Q: What does r2SCAN give for titanium dioxide (TiO2) (space group P3_221)?
A: The lattice constant a is 5.720 angstrom, the unit-cell parameter c is 6.285 angstrom, the ρ_calc is 2.234 g cm⁻³, the average nearest-neighbor distance ⟨d_NN⟩ is 1.812 angstrom, the minimum first-shell coordination distance d_min of Ti is 1.812 angstrom and the longest Ti–neighbour distance in the first coordination sphere is 1.812 angstrom.
In the lab, TiO2 (rutile, P42/mnm) shows a density of 4.24 g/cm³ (specific gravity).

Task: estimate the PBEsol result for lutetium monosulfide (LuS) (space group F-43m).
Answer: enthalpy of formation -1.53 eV/atom
As measured, LuS (Fm-3m) has a formation enthalpy of -416.6 kJ/mol (powder, 298 K, Knudsen effusion mass spectrometry with Gibbs-Duhem integration).

Q: What does PBEsol give for ordered Cd0.2Hg0.4Zn0.4Te (space group Imm2) (uniaxial [100] strain of +0.75%)?
A: The E_strained − E_unstrained is 0.256 meV per atom and the σ_uniaxial (tensile > 0) is 0.348 GPa.

Task: estimate the r2SCAN result for ordered Hf0.5Zr0.5O2 (space group P2_1/c).
Answer: relative energy E_rel (reference: C2/m structure) 9.41 meV per atom

Task: estimate the PBE result for CuGaTi2S6 (space group P4/mmm).
Answer: enthalpy of formation -0.35 eV/atom

Task: estimate the PBEsol result for rock-salt InN (space group Fm-3m).
Answer: longitudinal sound speed in the polycrystalline material 6.141 km/s, polycrystalline transverse sound velocity 3.516 km/s, elastic Debye temperature θ_D 501.2 K and density of states within about 0.2 eV of the Fermi energy 0.062 states/eV per atom
Measurements on InN (P63mc) find a Debye temperature of 660 K (298 K).

Q: What does r2SCAN0 give for YLuZr2O7 (space group Imma) (on the lattice of LaLuZr2O7)?
A: The theoretical bandgap is 5.24 eV.

Task: estimate the r2SCAN result for Hf2Nb2CN3 (space group I4/mmm) (pressure: 10 GPa).
Answer: cell volume per atom 11.0 Å³/atom

Task: estimate the SevenNet-0+D3(BJ) (machine-learned potential) result for 3R-MoSSe ((0001) in-plane biaxial strain of -2%).
Answer: cell volume per atom 18.1 Å³/atom

Q: What does PBEsol give for magnesium ferrite (MgFe2O4) (space group I4_1/amd) (under biaxial strain of +2.4% in the (100) plane, other dimensions fixed)?
A: The average nearest-neighbor distance ⟨d_NN⟩ is 2.010 angstrom, the minimum first-shell coordination distance d_min of Fe is 2.006 angstrom and the longest Fe–neighbour distance in the first coordination sphere is 2.097 angstrom.

Q: What does PBE+D3(BJ) give for GaAlS3 (space group Cm)?
A: The effective mass of electrons is 0.57 mₑ.

Task: estimate the PBE result for Sr2BiTaO6 (space group I4/m).
Answer: orientationally averaged effective hole mass (harmonic average) 0.449 mₑ

Q: What does PET-OMAD-S (machine-learned potential) give for HfTa3Si4 (space group Pm)?
A: The bulk modulus B is 176 GPa.

Q: What does rigid-ion Morse (force field) give for SnO2 (space group Pccn)?
A: The cell volume per atom is 18.0 Å³/atom.
In experiments on SnO2 (P42/mnm), the volume is 11.91 Å³/atom (diffraction).

Task: estimate the PBE result for HfFe2AlSb (space group P4mm).
Answer: cell volume per atom 17.0 Å³/atom

Q: What does PBE+D3(BJ) give for CaSn2ZnO4 (space group I4mm) ((001) in-plane biaxial strain of -2%)?
A: The cell volume per atom is 17.3 Å³/atom.